Calculated properties

Formula & Symmetry & Case & Method & Remark & Calculated lowest direct band-gap energy E_dir [eV] & experiment \\
\hline
ordered AlP₀.₂₅Sb₀.₇₅ & P4̄m2, #115 & at the lattice parameters of Ga₄PSb₃ & DFT-HSE06 & - & 1.457 & - \\
Al₂GaP₃ & P3m1, #156 & - & DFT-r2SCAN & - & 2.536 & - \\
α-quartz SiO2 & P3221 & at 1.5 GPa & M06-SX & - & 8.710 & SiO2 (P42/mnm) at ambient pressure: optical gap 8.75 eV (single crystal, 290 K, optical absorption threshold) \\
ZnPb₄SSe₄ & R3m, #160 & - & PBE0 & - & 2.476 & - \\
NbScPb₂O₆ & Fm3̄m, #225 & at the lattice parameters of Pb₂AlNbO₆ & DFT-HSE06 & - & 3.625 & unstrained NbScPb2O6 (alloy, Pm-3m): band gap 3.2 eV (optical absorption edge) \\
ZrGeO4 & I41/amd & +1% biaxial strain in the (001) plane & DFT-HSE06 & - & 6.290 & - \\
ordered In₁.₅Al₀.₅AsBi & Fmm2, #42 & at the lattice parameters of In₃AlAs₂Sb₂ & MGGAC & - & 0.377 & - \\
Cu2ZnGeTe4 & I-4 & - & revM11 & doubtful & 4.742 & - \\